First-principles data

- tetragonal ZrO2: PBE static dielectric constant 92.2; vs experiment: static permittivity = 26 (tetragonal, ceramic, 298 K, at 100 kHz)
- Zn2SSe in P3m1, -1% biaxial strain in the (0001) plane: HSE06 calculated direct band gap 2.544 eV
- Si3Ge2Sn in P3m1, +1% uniaxial strain along [1-100]: PET-MAD-S 1.6 (machine-learned potential) volume 23.3 Å³/atom
- Cl2 Sn1, 2D sheet, same cell size and shape as PbCl2: PBE mean distance to the closest neighbouring atom 2.908 Å, distance between the outermost atomic planes 2.859 Å, mean bond length between the Sn site and its 6 nearest neighbours 2.908 Å
- wurtzite BP in P63mc: GFN1-xTB (tight binding) modulus of rigidity (Hill average) 137.1 GPa, Young's modulus (Voigt–Reuss–Hill average) 321.0 GPa, total energy with respect to the P63/mmc structure -497.1 meV/atom, isotropic Poisson ratio (VRH) 0.171, Vickers hardness predicted by an empirical model 20.69 GPa; vs experiment: BP (F-43m): shear modulus = 136 GPa, Young's modulus = 362 GPa (polycrystal, nanoindentation), Poisson's ratio = 0.19, Knoop hardness = 3600 kgf/mm²
- Se8 Sn3 Ti1 in P-3m1, uniaxial strain ∥ [1-100]: -1%: PBE+D3(BJ) mean lateral strain ε_lat 0.325 %
- B2 In1 N3 in Cmc21: PBEsol a-axis length 2.779 Å, cell parameter along the b axis 16.16 Å, cell length c 4.424 Å, ρ_calc 5.968 g/cm³, mean distance to the closest neighbouring atom 1.666 Å, shortest In–neighbor distance in the first coordination shell 2.114 Å
- Co1 O4 V1 in Cmmm, (010) plane strained biaxially by +1%: PBEsol near-Fermi-level density of states (DOS, window half-width ≈ 0.2 eV) 0.513 states/eV per atom, E_strain 3.557 meV/atom, mean in-plane normal stress in the tension-positive convention 6.442 GPa
- P1 Pb1 Pt2 Y1 in P4/nmm: r2SCAN volume 20.3 Å³/atom
- SrSnO3 in R-3, -2% uniaxial strain along [0001]: PBEsol a-axis length 5.638 Å, cell length c 15.77 Å, ρ_calc 5.837 g/cm³, mean distance to the closest neighbouring atom 2.140 Å, shortest Sn–neighbor distance in the first coordination shell 2.073 Å, longest Sn–X distance (X = first-shell neighbor) 2.130 Å; vs experiment: unstrained SrSnO3 (orthorhombic, Pnma): density = 6.56 g/cm³ (powder, X-ray density)
- Ge1 Si1 Ta1 Ti1 in Pm: PBEsol mean bond length between the Ta site and its 7 nearest neighbours 2.657 Å
- 8H-ZnS, +2.4% equibiaxial strain in (0001), other strain components zero: r2SCAN mean distance to the closest neighbouring atom 2.357 Å, shortest Zn–neighbor distance in the first coordination shell 2.356 Å, longest Zn–X distance (X = first-shell neighbor) 2.377 Å